Simulation summary

At the SevenNet-0 (machine-learned potential) level, Au2In2Sb [P-3m1] ((0001) biaxial strain, ε = +1%) shows a cell volume per atom of 24.9 Å3/atom.
At the PBEsol level, Ge6Si5C3 [Cm] (at 8 GPa) shows a cell volume per atom of 15.6 Å3/atom.
According to rev-vdW-DF2, TiMnTe4 [C2/m] (-1.6% biaxial strain in the (100) plane) has a cell volume per atom of 25.7 Å3/atom.
At the B1WC level, FrKNaSb [P-3m1] shows a cell volume per atom of 41.7 Å3/atom.
According to PBEsol, GdPtSi [I41md] has a cell volume per atom of 19.9 Å3/atom.
According to EAM (force field), Co4NiCu3 [R-3m] has a cell volume per atom of 11.3 Å3/atom.
At the EAM (force field) level, Ta3Mo5 [P4/mmm] shows a cell volume per atom of 16.4 Å3/atom.
At the TM level, CrPd3 [I4/mmm] (at 5 GPa) shows a cell volume per atom of 14.0 Å3/atom.
At the PBEsol level, MnPd8 [I4/mmm] shows a cell volume per atom of 14.4 Å3/atom.
At the MACE-MPA-0 (machine-learned potential) level, Pd2Au2Sn [P3m1] shows a cell volume per atom of 19.7 Å3/atom.
At the HSE06 level, CaMoO4 (calcium molybdenum oxide) [I41/a] (under 16 GPa) shows a cell volume per atom of 11.4 Å3/atom. Experimentally, CaMoO4 (I41/a) at ambient pressure has a volume of 12.99 Å³/atom (298 K, diffraction).
At the WC level, WGaBr6 [F-43m] shows a cell volume per atom of 31.0 Å3/atom.
According to r2SCAN, Hg2Cd2S3Te [P4mm] has a cell volume per atom of 23.9 Å3/atom.
According to SOGGA, BaTiSe3 (barium titanium selenide) [P4mm] has a cell volume per atom of 24.6 Å3/atom.
According to CHGNet 0.3.0 (machine-learned potential), B20 RuGe has a cell volume per atom of 14.5 Å3/atom.
According to PET-MAD-S 1.6 (machine-learned potential), Bi2ScS4I [C2/m] has a cell volume per atom of 26.6 Å3/atom.